We ran r²SCAN+rVV10 on cubic calcium hafnium selenide (Ca6HfSe8) (space group Fm-3m, #225) and found that its cell volume per atom is 26.8 Å³/atom.
We ran r2SCAN on orthorhombic iron boride (Fe3B4) (space group Immm, #71) and found that its cell volume per atom is 7.7 Å³/atom.
When rhombohedral yttrium scandium oxide (Y3ScO6) (space group R-3, #148) is calculated with r2SCAN, the cell volume per atom is 14.1 Å³/atom.
We ran r²SCAN+U+rVV10 on trigonal Mn2GeI6 (space group P-31m, #162) and found that its cell volume per atom is 34.5 Å³/atom.
We ran HSE06 on monoclinic neodymium cobalt oxide (Nd5Co2O12) (space group C2/m, #12) and found that its cell volume per atom is 13.8 Å³/atom.
We ran r2SCAN on hexagonal Ce3Al intermetallic (space group P63/mmc, #194) and found that its cell volume per atom is 26.4 Å³/atom. In the lab, it shows a volume of 29.27 Å³/atom (diffraction).
We ran r2SCAN on orthorhombic molybdenum aluminum germanide (MoAlGe) (space group Fdd2, #43) and found that its cell volume per atom is 14.9 Å³/atom.
We ran r2SCAN on monoclinic rubidium bismuth oxide (RbBiO2) (space group C2/c, #15) and found that its cell volume per atom is 21.4 Å³/atom.
We ran r2SCAN on Ti9O2N4 (space group P-3c1) and found that its cell volume per atom is 11.1 Å³/atom.
When tetragonal aluminum tin telluride (Al2SnTe) (space group I-42d, #122) is calculated with r²SCAN+rVV10, the cell volume per atom is 30.0 Å³/atom.
When PrCrO4 (space group I41/amd) is calculated with HSE06, the cell volume per atom is 14.6 Å³/atom. As measured, PrCrO4 (I41/amd) has a volume of 14.45 Å³/atom (diffraction).
When cubic zinc monoselenide is calculated with r²SCAN+rVV10, the cell volume per atom is 22.4 Å³/atom. In the lab, it shows a volume of 22.55 Å³/atom (diffraction).
When triclinic magnesium niobium oxide (MgNb4O10) (space group P1, #1) is calculated with r2SCAN, the cell volume per atom is 11.8 Å³/atom.
We ran r2SCAN on PuRhB4 (space group Cmmm) and found that its cell volume per atom is 10.3 Å³/atom.
When monoclinic Al7BN8 (space group Cm, #8) is calculated with r2SCAN, the cell volume per atom is 9.8 Å³/atom.
When trigonal zirconium copper phosphide (ZrCu2P2) (space group P-3m1, #164) is calculated with PBEsol, the cell volume per atom is 15.0 Å³/atom.
We ran r2SCAN on Ni2Rh (space group I4/mmm) and found that its cell volume per atom is 11.8 Å³/atom.
We ran r2SCAN on tetragonal titanium tantalum nitride (TiTaN) (space group P4/nmm, #129) and found that its cell volume per atom is 12.7 Å³/atom.
We ran r²SCAN+rVV10 on tetragonal lithium copper indium sulfide (LiCuIn2S4) (space group I-4, #82) and found that its cell volume per atom is 21.6 Å³/atom.
When orthorhombic titanium nickel phosphide (TiNiP) (space group Pnma, #62) is calculated with r2SCAN, the cell volume per atom is 12.3 Å³/atom.
When tetragonal Ti2CrRh intermetallic (space group P4/mmm, #123) is calculated with r2SCAN, the cell volume per atom is 14.4 Å³/atom.
We ran r2SCAN on tetragonal Mn5Co3 intermetallic (space group P4/mmm, #123) and found that its cell volume per atom is 12.2 Å³/atom.
When hexagonal rubidium gold telluride (RbAuTe) (space group P63/mmc, #194) is calculated with r²SCAN+rVV10, the cell volume per atom is 32.8 Å³/atom. In the lab, it shows a volume of 32.81 Å³/atom (diffraction).
When SrMg2As2 (space group P-3m1) is calculated with r2SCAN, the cell volume per atom is 25.0 Å³/atom.